DFT results

| Compound | Space group | System | Functional | Remark | Result | expt. |
|---|---|---|---|---|---|---|
| IrPtSn2 | Pmma | - | r²SCAN | - | B$_{0}$ 158 GPa | - |
| CsPbFe$_{2}$Br$_{8}$ | Cm, monoclinic | - | HSE06 | - | max abs(m) in Fe atomic spheres 3.92 Bohr magnetons; max abs(m) in Br atomic spheres 0.14 Bohr magnetons | - |
| Ca$_{3}$Pt$_{3}$Ga$_{8}$ | C2/m, monoclinic | - | r²SCAN | - | shear modulus 36.8 GPa; elastic modulus 97.3 GPa; Poisson ratio 0.32; calculated density 8.16 g cm⁻³; B 90.0 GPa; A^U 0.81 | - |
| Ti$_{4}$Nb$_{3}$In | P4/mmm, tetragonal | - | r²SCAN | - | maximum integrated spin magnetization within an atomic sphere 0.74 Bohr magnetons | - |
| Mn2Nb3VO12 | Pc | - | r2SCAN+U shifted to the HSE06 gap | - | n (λ = 589 nm, E at 12° to c) 2.46; refractive index at 589 nm for light polarized at 12° to a 2.57; refractive index n along [010] at λ = 589 nm 2.65 | - |
| WO(PO$_{4}$) | P2$_{1}$2$_{1}$2$_{1}$, orthorhombic | - | r2SCAN+U shifted to the HSE06 gap | - | real part of the refractive index for E ∥ a at 589 nm 2.94; refractive index n along [010] at λ = 589 nm 2.75; index of refraction along c at a wavelength of 589 nm 2.13 | - |
| WTeSe3I | P-1 | - | r2SCAN+rVV10 | - | normalized first moment of the occupied Se 4p projected density of states about the VBM -3.50 eV; number of 5p electrons per iodine atom in filled states 5.3; normalized first moment of the occupied I 5p projected density of states about the VBM -1.62 eV | - |
| ScAuGa | P$\bar{6}$2m, hexagonal | - | r²SCAN | - | interband part of Im ε(ω) at a photon energy of 3 eV 19; interband part of Im ε(ω) at a photon energy of 5 eV 6.8 | - |
| Zr$_{10}$GeSb$_{6}$ | P$\bar{3}$1m, trigonal | - | r²SCAN | - | L* 75; color coordinate a* 2; colour coordinate b* 5; chroma in the CIE L*a*b* colour space 5 | - |
| Pd$_{3}$ZnIn$_{2}$ | P4/mmm, tetragonal | - | r²SCAN | - | shear modulus 36.0 GPa; elastic modulus 99.6 GPa; Poisson ratio 0.38; calculated density 10.5 g cm⁻³; B 142 GPa; A^U 3.1 | - |
| BaPdCu$_{2}$ | R3m, rhombohedral | - | r²SCAN | - | formation enthalpy -0.2 eV per atom | - |
| VW$_{2}$Mo$_{2}$ | C2/m, monoclinic | - | r²SCAN | - | reflectivity at 450 nm 56 %; reflectivity at 550 nm 56 %; reflectivity at 633 nm 58 %; reflectivity at 650 nm 59 % | - |
| BaSrMgTeO6 | F-43m | - | r²SCAN | - | conduction-band effective mass 0.39 m_0 | - |
| TlNO3-II | P31 | - | r²SCAN | - | V/N 15 Å^3/atom | TlNO3 (Pnma): volume = 15.61 Å³/atom (300 K, diffraction) |
| Y$_{8}$NSe$_{3}$S$_{3}$ | R$\bar{3}$m, rhombohedral | - | r²SCAN | - | reflectivity at 450 nm 40 %; reflectivity at 550 nm 47 %; reflectivity at 633 nm 59 %; reflectivity at 650 nm 60 % | - |
| ordered Sc$_{3}$GeSe$_{1.5}$S$_{0.5}$ | C2/m, monoclinic | - | r²SCAN | metallic, and in good metals electrons carry most of the heat | Pugh ratio (K/G) 1.49; compressional wave velocity 5.89 km/s; transverse sound velocity 3.50 km/s; mean sound speed 3.88 km/s; Debye temperature 424 K; minimum lattice contribution to the thermal conductivity 0.97 W/(m K) | - |
| potassium hexabromotellurate(IV) | P4/mnc, tetragonal | - | r2SCAN+rVV10 shifted to the HSE06 gap | - | n$_{⊥c}$ (λ = 589 nm) 2.43; index of refraction along c at a wavelength of 589 nm 2.41 | - |
| Ba$_{6}$SrMg$_{5}$ | Immm, orthorhombic | - | r²SCAN | - | width of the energy range where the principal components of Re ε differ in sign 0.00 eV; mean imaginary dielectric constant ε₂ due to interband transitions at wavelengths of 800 to 2500 nm 28 | - |
| Ca$_{4}$AlP | P2/c, monoclinic | - | r²SCAN | - | V$_{zz}$ at the Al nucleus 0.52 ×10²¹ V/m²; Al quadrupolar asymmetry parameter η$_{Q}$ 0.78; Al quadrupolar coupling constant C$_{Q}$ (absolute value) 1.86 MHz; maximum aluminum nuclear quadrupole resonance (NQR) frequency 0.509 MHz; V$_{zz}$ at the P nucleus -1.64 ×10²¹ V/m²; P quadrupolar asymmetry parameter η$_{Q}$ 0.18 | - |
| MgMn$_{5}$Rh$_{6}$ | Immm, orthorhombic | - | r²SCAN | - | maximum integrated spin magnetization within an atomic sphere 3.86 Bohr magnetons | - |
| Sr$_{2}$Au$_{4}$GaSi$_{3}$ | P$\bar{4}$m2, tetragonal | - | r²SCAN | - | width of the energy range where the principal components of Re ε differ in sign 0.00 eV; mean imaginary dielectric constant ε₂ due to interband transitions at wavelengths of 800 to 2500 nm 23 | - |
| SrSiN$_{2}$ | I$\bar{4}$2d, tetragonal | - | r2SCAN shifted to the HSE06 gap | - | long-wavelength refractive index 2.11; high-frequency relative permittivity 4.45; refractive index at a wavelength of 589 nm 2.16; long-wavelength birefringence 0.054; optical birefringence at 589 nm 0.058; Abbe number V$_{d}$ 32 | - |
| KRuBr$_{5}$ | P$\bar{1}$, triclinic | ruthenium-99 Mössbauer spectra | r2SCAN+rVV10 | - | average Mössbauer isomer shift (IS) referenced to ruthenium metal -0.50 mm/s | - |
| Na$_{2}$CaZrO$_{4}$ | P2/m, monoclinic | - | r²SCAN | - | calculated E$_{gap}$ 4.0 eV | - |